First-principles data

formula & symmetry & method & V/N [Å3/atom] & lab value \\
\hline
Fe1 O5 Sr4 & Pmmm & r²SCAN+U+rVV10 & 15.8 & - \\
K3Mn2Sc2F13 & I4/mmm & r²SCAN+U & 13.8 & - \\
Ca2(CN2)Cl2 & C2/m & r2SCAN meta-GGA & 18.3 & - \\
Li1 O3 Sb1 & R3c & DFT (PBE) & 10.7 & Li1 O3 Sb1 (Pnna): volume = 10.78 Å³/atom (diffraction) \\